How well do first-principles methods describe KCr(PO4)F (Pna21)?

### Volume
| source | value | notes |
|---|---|---|
| r2SCAN+U | 13.31 Å³/atom | calculated |
| expt. | 13.37 Å³/atom | diffraction |